DFT results

Sc10Ga3As3 [No. 189] / HSE06 hybrid DFT / density of states within about 0.4 eV of the Fermi level 0.440 states/eV per atom
Co6PdPt3Ni6 [No. 42] / r2SCAN meta-GGA / formation energy -0.08 eV/atom
ZrSeTe [P63mc], sheet, 3 layers / r2SCAN meta-GGA / electron affinity 4.96 eV
ordered Hf0.5Ti0.5NbO4 [No. 35] / DFT-LDA / magnetic moment 0.09 μB/atom
(100)-oriented MgNiIn surface [No. 62], 4.3 Å thick / DFT-LDA / work function 3.46 eV
Ga2Se2Te [No. 109], Ni substituting for Ga (NiGa), 1-in-16 replacement / DFT (PBEsol) / net spin moment of the cell 1 μB / largest spin moment on one atom 0.524 μB
CaPdAs2 [No. 11], neutral He at an interstitial site (He_i), cell size N_atoms = 32 / DFT (PBEsol) / density of states within about 0.4 eV of the Fermi level 0.348 states/eV per atom
(110)-oriented vanadium nitride surface [No. 109], 4.7 Å thick / DFT (PBEsol) / ionization potential 3.41 eV
(100)-oriented ordered Ga0.8Al0.2As surface [No. 44], 4.0 Å thick / HSE06@PBE / electron affinity 3.38 eV
Ti3Bi [No. 140] / PET-OMAD-S (machine-learned potential) / shear modulus (Hill average) 43.77 GPa / Young's modulus (Hill average) 113.9 GPa / elastic constant C11 167.7 GPa / elastic constant C12 70.60 GPa / elastic constant C13 57.91 GPa / elastic constant C33 152.7 GPa
Nb2SnReSe8 [Cm] / rev-vdW-DF2 / mean distance from Nb to its 6 nearest neighbours 2.601 Å / mean distance from Sn to its 6 nearest neighbours 2.812 Å
BaPd3Ga4 [No. 123], Zn substituting for Ga (ZnGa), 1-in-16 replacement / HSE06 hybrid DFT / substitution energy 0.37 eV
ordered ZnSe0.5Te0.5 [No. 8] / DFT (PBEsol) / calculated widest gap near the Fermi level 0.891 eV / calculated gap between filled and empty levels 0.891 eV [lab value: ZnSe0.5Te0.5 (alloy, F-43m): band gap = 2.3 eV]
RuS [P4/nmm], sheet, 1 layer / rVV10 / calculated band gap 0.00 eV
CaHfIrGa [No. 216] / HSE06 hybrid DFT (remark: doubtful) / electron effective mass 0.73 m_e
ordered MoSe1.25Te0.75 [No. 1], I substituting for Te (ITe) (site 1 of 3), 1-in-6 replacement / rVV10 (remark: doubtful: it relaxed to a cell whose proportions differ from the given one's by over 8%) / substitution energy 0.55 eV
Pd2B [No. 58] / r2SCAN meta-GGA / volume 12.7 Å³/atom [lab value: volume = 12.47 Å³/atom (diffraction)]
La2ZnCd2Ga2 [No. 8] / r2SCAN meta-GGA / formation energy -0.49 eV/atom
SrCu2O3 [No. 65], Ti substituting for Sr (TiSr), 1-in-6 replacement / r2SCAN meta-GGA (remark: doubtful: the cells may be in different spin or electronic states, so their differences needn't come from the stated change) / density of states within about 0.4 eV of the Fermi level 0.182 states/eV per atom / net spin moment of the cell 4 μB
(10-10)-oriented HfNi3Ge2 surface [No. 194], 3.5 Å thick / HSE06 hybrid DFT / density of states within about 0.2 eV of the Fermi level 0.581 states/eV per atom
Ir4CuGa3 [I4/mmm], neutral Cu-on-Ga antisite (8-fold site), 32-atom cell, from the pure elements / HSE06 hybrid DFT (remark: doubtful: it includes the strain energy of another functional's geometry) / formation energy 2.16 eV
VNbCSn [No. 187] / DFT (PBEsol) / density of states within about 0.4 eV of the Fermi level 0.641 states/eV per atom
ordered Cs0.25Rb0.75CO [No. 38] / MS-B86bl (remark: doubtful: the cell and its end members may not have kept one structure) / energy of mixing from CsCO and RbCO in the I4/mmm structure 5.067 meV/atom
Sr3Rh4Zn2, (001) film, about 8 Å thick, orientation given in the ordered crystal's axes, with platinum in place of the outermost rhodium / LDA (VWN) (remark: doubtful) / density of states within about 0.2 eV of the Fermi level 0.698 states/eV per atom
SnPbSi4CGe5 [No. 146] / SG4 / density of states within about 0.4 eV of the Fermi level 0.201 states/eV per atom
D03 Mg3Y, neutral Mg vacancy (VMg) (next to 8 Mg), 32-atom cell, Y-rich growth conditions / HSE06 hybrid DFT (remark: doubtful: it includes the strain energy of another functional's geometry) / formation energy 1.68 eV
gamma′-GaSe [R-3m], sheet, 3 layers / HSE06+D3 / calculated smallest direct gap 2.175 eV [lab value: bulk GaSe (ε, P-6m2): smallest direct gap = 2.03 eV (single crystal, 300 K, from excitonic lineshape fit to absorption edge, E perpendicular to c, optical absorption)]
NbMo3As6 [No. 8] / PET-OMAD-S (machine-learned potential) / volume 17.3 Å³/atom
Mo3NiB3 [Cmcm], Ta substituting for Mo (15-fold site), 1 in 18 / r2SCAN meta-GGA / density of states within about 0.4 eV of the Fermi level 0.355 states/eV per atom
SrCa2Cu2 [No. 127], Na substituting for Sr (NaSr), 1-in-6 replacement / DFT (PBEsol) / substitution energy 0.18 eV
MgVN2 [R-3m], (10-10) surface, 4.2 Å film / DFT (PBEsol) / density of states within about 0.2 eV of the Fermi level 0.426 states/eV per atom / spin polarisation near the Fermi level 50.04 % / largest spin moment on one atom 0.901 μB
Cs2PbBrI3 [Immm] / r2SCAN meta-GGA / formation energy -1.56 eV/atom